DFT results

When Cd2 Ir3 Zr2 (R-3m, rhombohedral) (+2.4% axial strain in the [1-100] direction) is calculated with DFT-HSE06, the V/N is 18.9 A^3/atom.
When Ba3AlO (Pm-3m) is calculated with DFT-PBEsol, the V/N is 31.1 A^3/atom.
We ran DFT-PBEsol on Ir1 Ni1 Pt2 (Pmmm, orthorhombic) and found that its bulk modulus K is 294 GPa.
When Al3 Ir2 Ni1 Ti3 (P-62m, hexagonal) is calculated with DFT-HSE06, the density of states N(E) averaged over approximately EF ± 0.2 eV is 0.099 states/eV per atom.
When CaAu2Al (R-3m) is calculated with WC, the density of states N(E) averaged over approximately EF ± 0.2 eV is 0.434 states/eV per atom and the avg. Fermi velocity vF is 8.397 10⁵ m/s.
When ordered AuPSe1.5S0.5 (Cm, monoclinic) is calculated with HSE06+D3(BJ) (remark: doubtful), the calculated energy band gap is 0.44 eV.
When As4 Ir1 Ni1 Ru2 Sr2 (C222, orthorhombic) (biaxially strained by -1.2% in the (010) plane) is calculated with DFT-PBEsol, the density of states N(E) averaged over approximately EF ± 0.2 eV is 0.539 states/eV per atom, the E_strain is 2.514 meV atom⁻¹ and the avg. in-plane stress (+ = tension) is -1.820 GPa.
We ran DFT-r2SCAN on La2AgIn3 (P3m1) (at 4.5 GPa) and found that its density of states N(E) averaged over approximately EF ± 0.2 eV is 0.163 states/eV per atom.
When Ba2 Cu2 Hf1 S2 Se3 (C2/m, monoclinic) is calculated with DFT-PBEsol, the bulk modulus K is 56 GPa.
We ran DFT-PBEsol on CdSbAs (P3m1) and found that its elastic stiffness coefficient c13 is 43.36 GPa, its elastic stiffness coefficient c33 is 77.42 GPa, its elastic stiffness coefficient c44 is 32.29 GPa, its ν_VRH is 0.310, its longitudinal sound velocity vl (polycrystalline) is 3.471 km/s and its polycrystalline transverse sound velocity is 1.822 km/s.
We ran DFT-HSE06 on Be1 Na1 P1 (P4/nmm, tetragonal) and found that its calculated energy band gap is 2.25 eV.
We ran DFT-r2SCAN on NaPS2 (C2/c) and found that its hole conductivity effective mass (directional harmonic mean) is 1.143 m_e.
We ran PET-OMat-S (machine-learned potential) on Al1 Sr2 Zn1 (R3m, rhombohedral) (remark: without LO-TO splitting) and found that its maximum zone-center phonon frequency (no LO-TO splitting) is 250 cm⁻¹.
As measured, Mg1 O3 Zn2 (alloy, P63mc) has a band gap of 3.99 eV (film, optical transmission). When Mg1 O3 Zn2 (I4/mmm, tetragonal) (at 3 gigapascals) is calculated with DFT-HSE06, the calculated minimum direct energy gap is 4.572 eV.
We ran DFT-PBEsol on Ba2ZrSnO6 (Fm-3m) (at 6 GPa) (remark: without LO-TO splitting) and found that its maximum zone-center phonon frequency (no LO-TO splitting) is 811 cm⁻¹.
We ran DFT-HSE06 on YAuInAl4 (P4/mmm) (on the lattice of YRhInAl4) and found that its calculated energy band gap is 0.00 eV.
We ran DFT-r2SCAN on O1 Sb2 Sr4 (I4mm, tetragonal) (biaxially strained by -1.2% in the (001) plane) and found that its total (electronic + ionic) dielectric constant is 18.6.
We ran PET-OMAD-S (machine-learned potential) on H2 Hf1 Se1 (R3m, rhombohedral) (remark: without LO-TO splitting) and found that its maximum zone-center phonon frequency (no LO-TO splitting) is 1394 cm⁻¹.
We ran DFT-HSE06 on Bi1 Cu1 O1 Te1 (P4/nmm, tetragonal) (+1.5% axial strain in the [100] direction) and found that its calculated minimum direct energy gap is 0.610 eV, its E_strain is 1.450 meV atom⁻¹ and its uniaxial stress (tension positive) is 1.590 GPa.
We ran MACE-MPA-0 (machine-learned potential) on Ge1 Ni2 Pd1 Si2 (P4mm, tetragonal) and found that its minimum optical phonon frequency ω_min at the Γ point (imaginary modes negative) is 79.71 cm⁻¹.
We ran SevenNet-0 (machine-learned potential) on Al1 Ni1 P1 (P-6m2, hexagonal) (remark: without LO-TO splitting) and found that its maximum zone-center phonon frequency (no LO-TO splitting) is 374 cm⁻¹.
When N2 Zr3 (R-3m, rhombohedral) (-1.2% axial strain in the [1-100] direction) is calculated with DFT-PBEsol, the density of states N(E) averaged over approximately EF ± 0.2 eV is 0.511 states/eV per atom, the E_strain is 0.693 meV atom⁻¹ and the uniaxial stress (tension positive) is -2.651 GPa.
We ran PET-OMAD-S (machine-learned potential) on CaIrAl4Si2 (P4/mmm) and found that its Voigt–Reuss–Hill shear modulus is 49.21 GPa, its VRH-averaged elastic modulus E is 124.8 GPa, its elastic stiffness coefficient c11 is 150.6 GPa, its elastic stiffness coefficient c12 is 51.87 GPa, its elastic stiffness coefficient c13 is 59.73 GPa and its elastic stiffness coefficient c33 is 163.9 GPa.
When Zn4As2IBr (I-4) is calculated with SCAN, the calculated minimum direct energy gap is 1.618 eV.